DFT results

cubic ScBr3 (scandium tribromide) (Pm-3m) by DFT (r2SCAN) → mass per unit volume 3.210 g/cm3, nearest-neighbor distance averaged over all atoms 2.640 angstrom, length of lattice vector a 5.281 angstrom, average distance from the Br site to its 2 nearest neighbors 2.640 angstrom; vs measured: ScBr3 (R-3): density 3.914 g/cm³
tetragonal B1 In2 P1 Sb2 (I-4m2) by DFT (PBEsol) → mass per unit volume 5.593 g/cm3, nearest-neighbor distance averaged over all atoms 2.457 angstrom, length of lattice vector a 4.089 angstrom, lattice constant c 18.28 angstrom, average distance from the B site to its 4 nearest neighbors 2.379 angstrom
Heusler ScPd2In by DFT (PBEsol) → mass per unit volume 9.068 g/cm3, nearest-neighbor distance averaged over all atoms 2.809 angstrom, length of lattice vector a 6.487 angstrom, average distance from the In site to its 8 nearest neighbors 2.809 angstrom
antifluorite Rb2Te (Fm-3m) by DFT (PBEsol) → mass per unit volume 3.301 g/cm3, nearest-neighbor distance averaged over all atoms 3.654 angstrom, length of lattice vector a 8.438 angstrom, Rb–neighbour distance averaged over the 4 closest atoms 3.654 angstrom; vs measured: a = 8.49 Å (powder); Rb2Te (phase not stated): density 3.62 g/cm³ (pycnometric)
Ag2ZnGe (F-43m) by DFT (PBEsol) → mass per unit volume 8.812 g/cm3, nearest-neighbor distance averaged over all atoms 2.787 angstrom, length of lattice vector a 6.436 angstrom, average distance from the Ag site to its 8 nearest neighbors 2.787 angstrom
tetragonal NbN (niobium mononitride) (I41md) by DFT (PBEsol) → mass per unit volume 8.335 g/cm3, nearest-neighbor distance averaged over all atoms 2.205 angstrom, length of lattice vector a 2.885 angstrom, lattice constant c 10.24 angstrom, average distance from the N site to its 6 nearest neighbors 2.219 angstrom; vs measured: NbN (hexagonal): density 8.43 g/cm³
cubic Hf1 Ti3 (Pm-3m) by DFT (PBEsol) → mass per unit volume 7.506 g/cm3, nearest-neighbor distance averaged over all atoms 2.932 angstrom, length of lattice vector a 4.146 angstrom, Hf–neighbour distance averaged over the 12 closest atoms 2.932 angstrom, Ti–neighbour distance averaged over the 12 closest atoms 2.932 angstrom
hexagonal Au1 Ge1 Lu1 (P63mc) by DFT (PBEsol) → mass per unit volume 12.65 g/cm3, nearest-neighbor distance averaged over all atoms 2.707 angstrom, length of lattice vector a 4.382 angstrom, lattice constant c 7.020 angstrom, average distance from the Lu site to its 12 nearest neighbors 3.090 angstrom; vs measured: a = 4.378, c = 7.114 Å (diffraction)
antifluorite rubidium sulphide, +1.5% uniaxial strain along [001] by DFT (r2SCAN) → mass per unit volume 2.851 g/cm3, nearest-neighbor distance averaged over all atoms 3.374 angstrom, shortest S–neighbor distance in the first coordination shell 3.374 angstrom, longest S bond length in the first coordination shell 3.374 angstrom, mean transverse normal strain -0.407 %; vs measured: unstrained Rb2S (Fm-3m): density 2912 kg/m³ (298 K)
A15 V3Sb (Pm-3n) by DFT (PBEsol) → mass per unit volume 7.892 g/cm3, nearest-neighbor distance averaged over all atoms 2.507 angstrom, length of lattice vector a 4.871 angstrom, average distance from the V site to its 14 nearest neighbors 2.830 angstrom; vs measured: a = 4.941 Å (A15)
hexagonal Ge2 W1 Zr1 (P-6m2) by DFT (r2SCAN) → mass per unit volume 9.424 g/cm3, nearest-neighbor distance averaged over all atoms 2.571 angstrom, length of lattice vector a 3.937 angstrom, lattice constant c 5.517 angstrom, average distance from the Ge site to its 7 nearest neighbors 2.636 angstrom
hexagonal WP (tungsten phosphide) (P63/mmc) by DFT (PBEsol) → mass per unit volume 12.53 g/cm3, nearest-neighbor distance averaged over all atoms 2.448 angstrom, length of lattice vector a 3.195 angstrom, lattice constant c 6.437 angstrom, average distance from the W site to its 6 nearest neighbors 2.448 angstrom; vs measured: WP (MnP-type, Pnma): density 12.3 g/cm³
WRu2Al (Fm-3m) by DFT (PBEsol) → mass per unit volume 12.26 g/cm3, nearest-neighbor distance averaged over all atoms 2.629 angstrom, length of lattice vector a 6.071 angstrom, average distance from the W site to its 8 nearest neighbors 2.629 angstrom
cubic As1 In4 Sb3 (P-43m) by DFT (PBEsol) → mass per unit volume 5.652 g/cm3, nearest-neighbor distance averaged over all atoms 2.731 angstrom, length of lattice vector a 6.417 angstrom, As–neighbour distance averaged over the 4 closest atoms 2.683 angstrom, Sb–neighbour distance averaged over the 4 closest atoms 2.812 angstrom
cubic Br3 I1 Li4 (Pm-3m) by DFT (PBEsol) → mass per unit volume 3.818 g/cm3, nearest-neighbor distance averaged over all atoms 2.778 angstrom, length of lattice vector a 5.556 angstrom, Br–neighbour distance averaged over the 6 closest atoms 2.778 angstrom, I–neighbour distance averaged over the 6 closest atoms 2.778 angstrom
hexagonal C2 Ti1 W1 (P-6m2) by DFT (PBEsol) → mass per unit volume 10.26 g/cm3, nearest-neighbor distance averaged over all atoms 2.181 angstrom, length of lattice vector a 2.937 angstrom, lattice constant c 5.544 angstrom, average distance from the Ti site to its 6 nearest neighbors 2.208 angstrom
B2 IrAl by DFT (PBEsol) → mass per unit volume 13.61 g/cm3, nearest-neighbor distance averaged over all atoms 2.590 angstrom, length of lattice vector a 2.991 angstrom, average distance from the Ir site to its 8 nearest neighbors 2.590 angstrom; vs measured: density 13.709 g/cm³ (X-ray), a = 2.983 Å (CsCl type)
orthorhombic C1 N1 Nb1 Ti1 (Pmm2) by DFT (r2SCAN) → mass per unit volume 6.431 g/cm3, nearest-neighbor distance averaged over all atoms 2.205 angstrom, length of lattice vector a 2.786 angstrom, cell length b 2.989 angstrom, lattice constant c 5.172 angstrom, average distance from the Ti site to its 6 nearest neighbors 2.213 angstrom
Hg2SeTe (R3m) by DFT (PBEsol) → mass per unit volume 7.938 g/cm3, nearest-neighbor distance averaged over all atoms 2.700 angstrom, length of lattice vector a 4.480 angstrom, lattice constant c 21.94 angstrom, average distance from the Hg site to its 4 nearest neighbors 2.745 angstrom
rhombohedral B1 In1 N1 Sb1 (R3m) by DFT (PBEsol) → mass per unit volume 6.331 g/cm3, nearest-neighbor distance averaged over all atoms 1.887 angstrom, length of lattice vector a 3.622 angstrom, lattice constant c 18.11 angstrom, average distance from the Sb site to its 3 nearest neighbors 2.291 angstrom
cubic H1 I3 Li4 (Pm-3m) by DFT (PBEsol) → mass per unit volume 3.666 g/cm3, nearest-neighbor distance averaged over all atoms 2.851 angstrom, length of lattice vector a 5.703 angstrom, H–neighbour distance averaged over the 6 closest atoms 2.851 angstrom, I–neighbour distance averaged over the 6 closest atoms 2.851 angstrom
trigonal Sc2C (discandium carbide) (P-3m1) by DFT (PBEsol) → mass per unit volume 3.216 g/cm3, nearest-neighbor distance averaged over all atoms 2.257 angstrom, length of lattice vector a 3.287 angstrom, lattice constant c 5.623 angstrom, average distance from the Sc site to its 3 nearest neighbors 2.257 angstrom
Cu (Fm-3m), -0.8% biaxial strain in the (001) plane by DFT (PBEsol) → mass per unit volume 9.364 g/cm3, nearest-neighbor distance averaged over all atoms 2.500 angstrom, shortest Cu–neighbor distance in the first coordination shell 2.500 angstrom, longest Cu bond length in the first coordination shell 2.525 angstrom, relative change in the (001) interplanar spacing 1.158 %; vs measured: unstrained Cu (cubic, Fm-3m): density 8.96 g/cm³ (298 K)
tetragonal Cd2 Mg1 S3 (I-4m2) by DFT (PBEsol) → mass per unit volume 3.981 g/cm3, nearest-neighbor distance averaged over all atoms 2.486 angstrom, length of lattice vector a 4.091 angstrom, lattice constant c 17.21 angstrom, average distance from the Mg site to its 4 nearest neighbors 2.449 angstrom
ZrTa2B6 (R-3m) by DFT (PBEsol) → mass per unit volume 10.23 g/cm3, nearest-neighbor distance averaged over all atoms 2.008 angstrom, length of lattice vector a 5.391 angstrom, lattice constant c 10.02 angstrom, Zr–neighbour distance averaged over the 12 closest atoms 2.457 angstrom, Ta–neighbour distance averaged over the 12 closest atoms 2.452 angstrom
tetragonal I2 K1 Na1 (P4/mmm) by DFT (PBEsol) → mass per unit volume 3.434 g/cm3, nearest-neighbor distance averaged over all atoms 3.367 angstrom, Na–neighbour distance averaged over the 6 closest atoms 3.368 angstrom, K–neighbour distance averaged over the 6 closest atoms 3.368 angstrom
rock-salt SnAs (Fm-3m), +1% uniaxial strain along [001] by DFT (PBEsol) → mass per unit volume 6.853 g/cm3, nearest-neighbor distance averaged over all atoms 2.852 angstrom, shortest Sn–neighbor distance in the first coordination shell 2.852 angstrom, longest Sn bond length in the first coordination shell 2.885 angstrom, mean transverse normal strain -0.148 %
L11 NiCu (R-3m) by DFT (PBEsol) → mass per unit volume 9.423 g/cm3, nearest-neighbor distance averaged over all atoms 2.472 angstrom, length of lattice vector a 2.472 angstrom, lattice constant c 12.21 angstrom, average distance from the Ni site to its 12 nearest neighbors 2.479 angstrom
wurtzite gallium(III) phosphide by DFT (PBEsol) → mass per unit volume 4.158 g/cm3, nearest-neighbor distance averaged over all atoms 2.352 angstrom, length of lattice vector a 3.833 angstrom, lattice constant c 6.320 angstrom, average distance from the Ga site to its 4 nearest neighbors 2.355 angstrom; vs measured: GaP (P63mc): a = 3.842, c = 6.335 Å (nanostructure, synchrotron X-ray diffraction); GaP (cubic, F-43m): density 4.138 g/cm³ (300 K)
cubic Ag1 Pb3 (Pm-3m) by DFT (PBEsol) → mass per unit volume 11.41 g/cm3, nearest-neighbor distance averaged over all atoms 3.348 angstrom, length of lattice vector a 4.735 angstrom, Pb–neighbour distance averaged over the 12 closest atoms 3.348 angstrom, Ag–neighbour distance averaged over the 12 closest atoms 3.348 angstrom
cubic Br4 Cs3 Rb1 (Pm-3m) by DFT (PBEsol) → mass per unit volume 3.702 g/cm3, nearest-neighbor distance averaged over all atoms 3.559 angstrom, length of lattice vector a 7.117 angstrom, Rb–neighbour distance averaged over the 6 closest atoms 3.559 angstrom, Cs–neighbour distance averaged over the 6 closest atoms 3.559 angstrom
NbTaMo2 (Fm-3m) by DFT (PBEsol) → mass per unit volume 11.86 g/cm3, nearest-neighbor distance averaged over all atoms 2.767 angstrom, length of lattice vector a 6.390 angstrom, average distance from the Ta site to its 8 nearest neighbors 2.767 angstrom